DFT results

MACE-MPA-0+D3(BJ) (machine-learned potential) run on WMoS3Te (#156), biaxial ε∥ = -3%, (0001) plane finished: atomic volume = 18.4 Å³ per atom
PET-OMAD-S (machine-learned potential) run on PtCu5Al2 (#166), 6 GPa finished: atomic volume = 12.0 Å³ per atom
MACE-MPA-0 (machine-learned potential) run on Ta4NbVC2N4 (#156) finished: atomic volume = 10.7 Å³ per atom
GGA-PBEsol run on BaSrRu2O6 (#38), uniaxial strain ε = +1.6% along [100] finished: atomic volume = 12.6 Å³ per atom
GGA-PBE run on AuSbZr2O6 (#123) finished: atomic volume = 13.9 Å³ per atom
LDA run on ScBa2BiO6 (#123) finished: atomic volume = 14.6 Å³ per atom
GGA-PBEsol run on cotunnite (PbCl2) (Pnma), +2.4% biaxial strain in the (010) plane finished: atomic volume = 26.2 Å³ per atom [experiment: unstrained PbCl2 (Pnma): volume 25.91 Å³/atom (diffraction)]
GGA-PBE run on CaCuHfO4 (#107) finished: atomic volume = 11.8 Å³ per atom
LDA run on AlBNSb (#156) finished: atomic volume = 14.1 Å³ per atom
GFN1-xTB (tight binding) run on TaMo3S5Se3 (#6), uniaxial strain ε = +1.5% along [001] finished: atomic volume = 18.3 Å³ per atom
GFN1-xTB (tight binding) run on CoNiSi4 (R-3m), +0.75% uniaxial strain along [11-20] finished: atomic volume = 14.2 Å³ per atom
SevenNet-l3i5 (machine-learned potential) run on K2CdHgCl6 (#123), 4.5 GPa finished: atomic volume = 26.4 Å³ per atom
PET-OMAD-S (machine-learned potential) run on Ti10Ge5Si (#38) finished: atomic volume = 15.6 Å³ per atom
GGA-PBE run on Ca2SnO4 (#55), uniaxial strain ε = -1.5% along [001] finished: atomic volume = 13.3 Å³ per atom [experiment: unstrained Ca2SnO4 (Pbam): volume 13.02 Å³/atom (diffraction)]
Stillinger-Weber (force field) run on CdZnS2 (#115), uniaxial strain ε = +2% along [110] finished: atomic volume = 22.3 Å³ per atom
PET-OMat-S (machine-learned potential) run on Pr2MgSnO6 (#123) finished: atomic volume = 12.9 Å³ per atom
LDA run on BSb (#194) finished: atomic volume = 22.4 Å³ per atom
PBE+D3(BJ) run on ZrSnSe4 (#164), biaxial ε∥ = +1%, (0001) plane finished: atomic volume = 25.2 Å³ per atom
GGA-PBEsol run on TiTaC2 (#59) finished: atomic volume = 10.5 Å³ per atom
r2SCAN+rVV10 run on CuSn (P6/mmm), +2.4% biaxial strain in the (0001) plane finished: atomic volume = 19.1 Å³ per atom [experiment: unstrained CuSn (P63/mmc): volume 19.33 Å³/atom (diffraction)]
rev-vdW-DF2 run on PbZrNAs (P3m1), at 4 GPa finished: atomic volume = 21.2 Å³ per atom
GGA-PBEsol run on VTaSi2 (Immm) finished: atomic volume = 14.0 Å³ per atom
r2SCAN+D3(BJ) run on Na4SeSO8 (#22), uniaxial strain ε = -1.2% along [100] finished: atomic volume = 12.8 Å³ per atom
GGA-PBE run on Pb3ZrTi2O9 (#99), uniaxial strain ε = +2% along [110] finished: atomic volume = 14.2 Å³ per atom